DFT results

| compound | symmetry | system | functional | remark | result | measured |
|---|---|---|---|---|---|---|
| HfSnPtSe₆ | P3m1 | - | GGA-PBE | doubtful: it includes the strain energy of another functional's geometry | ΔE_f -0.66 eV per atom | - |
| orthorhombic CrAs | - | -1.6% biaxial strain in the (100) plane | GGA-PBE | - | net magnetic moment μ 1.19 Bohr magnetons per atom | CrAs (zincblende, F-43m): saturation moment per atom 1.5 μB (film, 300 K, epitaxial on GaAs(001), field in plane, SQUID magnetometry) |
| Sb₂Te₃ | - | 2D sheet | HSE03 | - | ionization potential 5.20 eV | - |
| ZnGa₆SiN₈ | P4̄2m | +3.6% shear strain between [110] and [001] | GGA-PBEsol | - | energy difference ΔE with respect to the unstrained lattice 6.716 meV per atom; σ_shear 5.372 GPa | - |
| wurtzite AlP | P6₃mc | - | SCAN | - | G_VRH 50.63 GPa; E_Hill 128.2 GPa; C11 166.4 GPa; C12 61.57 GPa; C13 44.17 GPa | - |
| ordered TiGe₀.₅Si₁.₅ | C222 | -1.2% uniaxial strain along [001] | GGA-PBE | - | cell parameter a 4.876 Å; unit cell dimension b 8.647 Å; unit cell dimension c 8.275 Å; ρ 4.809 g/cc; average nearest-neighbor distance 2.569 Å; shortest bond length from Ge to its first coordination sphere 2.574 Å | - |
| RuCo | P3m1 | -1% biaxial strain in the (0001) plane | r²SCAN | - | near-Fermi-level density of states (DOS, window half-width ≈ 0.2 eV) 0.982 states/eV per atom; electron spin polarization in an energy window around E_F -9.70 %; largest local magnetic moment (spin contribution) 1.908 Bohr magnetons | - |
| NiCr₂Se₄ | Fd3̄m | - | GGA-PBE | doubtful | ρ 5.821 g/cc; average nearest-neighbor distance 2.383 Å; cell parameter a 10.30 Å; Ni-site bond length averaged over the 4 nearest neighbours 2.329 Å | - |
| GaAl₂P₃ | I4̄m2 | - | MS2 | - | calculated bandgap 1.97 eV | - |
| ZrNb2C3 | P-3m1 | - | GGA-PBEsol | - | V/N 11.5 A^3/atom | - |
| TiAu₂ | I4/mmm | - | GGA-PBEsol | - | net magnetic moment μ 0.10 Bohr magnetons per atom | - |
| ordered Hf₀.₅Zr₀.₅Ge₀.₅Si₀.₅Se₄ | I4̄ | - | MACE-MPA-0 (machine-learned potential) | - | ΔE_f -0.65 eV per atom | - |
| GaAl₂P₂As | Imm2 | +4.5% shear strain between [001] and [100] | CHGNet 0.3.0+D3(BJ) (machine-learned potential) | without LO-TO splitting | highest phonon wavenumber at q = 0 (without LO–TO splitting) 351 1/cm | - |
| Y₂ScBiO₆ | R3 | - | DFT-LDA | - | effective mass of electrons 3.95 m_0 | - |
| MgZn5O6 | Cm | +1.2% uniaxial strain along [001] | GGA-PBE | - | hole conductivity effective mass (directional harmonic mean) 0.578 m_0; energy difference ΔE with respect to the unstrained lattice 0.545 meV per atom; σ (uniaxial, tension positive) 1.283 GPa | - |
| ScLuAl2O6 | P-3m1 | +1.5% shear strain between [0001] and [1-100] | PET-OMat-S+D3(BJ) (machine-learned potential) | - | energy difference ΔE with respect to the unstrained lattice 1.057 meV per atom; σ_shear 2.067 GPa | - |
| Ge7Sn | P3m1 | - | r²SCAN | - | V/N 24.3 A^3/atom | - |
| CaGa₂S₄ | Cccm | -1.5% uniaxial strain along [100] | PET-OMAD-S (machine-learned potential) | - | V/N 21.2 A^3/atom | unstrained CaGa2S4 (P21/c): volume 22.55 Å³/atom (270 K, diffraction) |
| LaAl₆ | Pm3̄m | - | GGA-PBEsol | - | V/N 31.2 A^3/atom | - |
| Li2Ni3TaO8 | R-3m | - | r²SCAN | - | largest local magnetic moment (spin contribution) 0.990 Bohr magnetons | - |
| Nb₃IrSi₄ | Pm | - | GGA-PBE | - | near-Fermi-level density of states (DOS, window half-width ≈ 0.2 eV) 0.540 states/eV per atom | - |
| MnP-type FeAs | Pnma | - | r²SCAN | doubtful | near-Fermi-level density of states (DOS, window half-width ≈ 0.2 eV) 0.088 states/eV per atom | - |
| InGaSe2 | - | sheet, +3.2% uniaxial strain along a shortest lattice vector | GGA-PBE | doubtful | ionization potential 5.81 eV | - |
| YScAlN₃ | C2/m | - | PET-OMAD-S (machine-learned potential) | - | lowest zone-center optical phonon frequency (negative if imaginary) -140.2 1/cm | - |
| ZrTaSiGe | Pmm2 | - | DFT-LDA | - | near-Fermi-level density of states (DOS, window half-width ≈ 0.2 eV) 0.440 states/eV per atom | - |
| CsCl-type PdAl | - | - | GGA-PBEsol | - | ΔE_f -0.87 eV per atom | PdAl (phase not stated): formation enthalpy -180 kJ/mol |
| SiWO₅ | I4mm | - | GGA-PBEsol | doubtful | hole conductivity effective mass (directional harmonic mean) 1.352 m_0 | - |
| B2 MnHg | - | - | GGA-PBEsol | not the ground state | near-Fermi-level density of states (DOS, window half-width ≈ 0.2 eV) 0.926 states/eV per atom; average Fermi velocity 3.718 10⁵ m/s; electron spin polarization in an energy window around E_F -63.05 %; largest local magnetic moment (spin contribution) 3.634 Bohr magnetons | ordered moment 3.7 μB (powder, for Mn, neutron diffraction) |
| SiSe₂ | Ibam | +0.75% biaxial strain in the (100) plane | HSE06@PBE | - | calculated lowest direct bandgap 2.749 eV | - |
| HfO2 | P42/nmc | - | GW (G0W0@LDA) | - | calculated lowest direct bandgap 6.531 eV | HfO2 (phase not stated): smallest direct gap 5.9 eV |
| SrCaTiSnO₆ | Pmm2 | - | rigid-ion Morse (force field) | doubtful | V/N 12.5 A^3/atom | - |
| Sr₃CoRuO₆ | C2/c | - | PBE+U | - | net magnetic moment μ 0.46 Bohr magnetons per atom | - |